According to PBEsol, Sn₂NiCuAg₄ [No. 115] has a mean atomic volume of 16.4 Å^3/atom.

According to PBEsol, SbO₂ [No. 225] has a heat of formation of -1.13 eV atom⁻¹. Experiment gives Sb2O4 (phase not stated) a formation enthalpy of -907.5 kJ/mol (298 K).

At the PBEsol level, NiKCsF₆ [No. 216] shows a G_Hill of 7.54 GPa, a modulus of elasticity (Hill average) of 20.07 GPa, a C11 of 31.83 GPa, a C12 of 13.86 GPa and a C44 of 6.70 GPa.

At the PBEsol level, Ti₂SnPb₃O₉ [No. 123] shows an a-axis lattice constant of 3.982 Å, a cell length c of 11.88 Å, a ρ of 8.636 g/cm3 and an average nearest-neighbour interatomic distance of 2.125 Å.

According to PW91+U, CuGdAs₂ [No. 129] has a total magnetic moment per atom of 1.75 μ_B/atom.

According to LDA, ScGe₂SbSe₅ [No. 156] has a mh* (harmonic average over directions) of 0.723 m0.

At the SevenNet-0 (machine-learned potential) level, GaScMgC₂ [No. 115] shows a mean atomic volume of 14.9 Å^3/atom.

At the r²SCAN level, Ga3InAlN5 [Cm] shows a mean atomic volume of 9.9 Å^3/atom.

According to PBE, SnAu₅ [No. 155] (biaxially strained by -2.25% in the (0001) plane) has a lattice strain perpendicular to the (0001) planes of 2.690 %.

According to PBE+U, Cr₃MgBa₂O₉ [No. 42] has a maximum spin magnetic moment on a single atom of 2.310 Bohr magnetons.

At the PBEsol+D3 level, MgO [P4/nmm] shows a mean atomic volume of 13.9 Å^3/atom. Experimentally, MgO (Fm-3m) has a volume of 9.44 Å³/atom (diffraction).

At the PBEsol level, Hf₂Sr₂SiCl₅ [No. 71] shows an a-axis lattice constant of 3.895 Å, a unit-cell parameter b of 7.536 Å, a cell length c of 16.02 Å, a ρ of 5.209 g/cm3, an average nearest-neighbour interatomic distance of 2.665 Å and a minimum first-shell coordination distance d_min of Si of 2.536 Å.

At the SevenNet-0 (machine-learned potential) level, W₅Ge₃ [No. 193] (+1% biaxial strain in (101̄0), no Poisson relaxation) shows an energy difference ΔE with respect to the unstrained lattice of 2.526 meV/atom and a ⟨σ∥⟩ (tension positive) of 3.744 GPa.

At the r²SCAN level, TaNbV2O10 [Pm] (at 5 GPa) (remark: doubtful) shows an electron effective mass of 1.67 m0.

According to PBEsol, Ni₂Pt₃CoSi₃ [No. 156] has a mean atomic volume of 13.9 Å^3/atom.

At the r²SCAN level, AgScC₂ [No. 129] shows an average DOS within approximately ±0.2 eV of the Fermi level of 0.208 states/eV per atom.